LiCrSe2, (11-20) film, about 7 Å thick ({110} on the underlying cubic axes), with Cu for the outermost Li / EV93 / magnetic moment 0.75 μB/atom
Mn5ZnGa2 in No. 139 / r²SCAN+SOC / magnetic moment 1.87 μB/atom
Zr3Fe in No. 63, (100) surface, 4.9 Å thick / DFT-r2SCAN / magnetic moment 0.21 μB/atom
Cu2Ge3O8 in C2/m, (100) surface, 4.8 Å film / DFT-HSE06 (remark: not the ground state) / magnetic moment 0.15 μB/atom
YVGe in No. 129 / r²SCAN+D3(BJ) / magnetic moment 0.20 μB/atom
post-perovskite calcium iridate / BLYP (remark: doubtful) / magnetic moment 0.10 μB/atom [measured: saturation moment per atom = 0.008 μB (polycrystal, 5 K, SQUID magnetometry)]
CsScMnBr6 in No. 149, (11-20) surface, 6.8 Å thick / r²SCAN+rVV10 / magnetic moment 0.56 μB/atom
NbCrS5 in No. 11 / DFT-r2SCAN / magnetic moment 0.38 μB/atom
CaNi2O5 in No. 59, (100) surface, 8.9 Å thick / DFT-r2SCAN / magnetic moment 0.25 μB/atom
CdNiF4, (010) slab, thickness ≈ 10 Å, indexed as {110} in the underlying tetragonal cell, Br substituted for the outermost F / DFT-r2SCAN / magnetic moment 0.33 μB/atom
Fe3Co2Pt in No. 164, (10-10) surface, 3.5 Å thick / DFT-HSE06 (remark: doubtful) / magnetic moment 2.40 μB/atom
Co4Fe4PdPt3Ni4 in No. 12 / BEEF-vdW / magnetic moment 1.39 μB/atom
CaFe3O4 in Pm-3m / AM05 / magnetic moment 1.50 μB/atom
FeNi5 in No. 47, (110) surface, 4.0 Å thick / DFT-PBEsol / magnetic moment 0.99 μB/atom
Zr2VTe4 in C2/m / BEEF-vdW / magnetic moment 0.31 μB/atom
Co3Zn in No. 187, (11-20) surface, 5.0 Å thick / r²SCAN+rVV10 / magnetic moment 1.39 μB/atom
SmSF in No. 129 / DFT-PBEsol / magnetic moment 1.67 μB/atom
RbCeSe2 in R-3m / r²SCAN+SOC / magnetic moment 0.25 μB/atom
Pt4NiAu in No. 123 / DFT-r2SCAN (remark: doubtful) / magnetic moment 0.35 μB/atom
V5MnRu6 in Cmmm / WC (remark: not the ground state) / magnetic moment 0.42 μB/atom
Ca2RuRhO6 in No. 12, (110) surface, 5.9 Å thick / DFT-r2SCAN / magnetic moment 0.21 μB/atom
VPt4S3Se7 in Cm, sheet, 1 layer / DFT-r2SCAN / magnetic moment 0.07 μB/atom
RhNi3 in Pm-3m, (111) surface, 4.1 Å film / DFT-HSE06 (remark: doubtful: the run may have ended in a false, metastable or unconverged electronic or spin state) / magnetic moment 1.11 μB/atom
TaNbCo4Ga2 in P4/mmm / WC / magnetic moment 0.50 μB/atom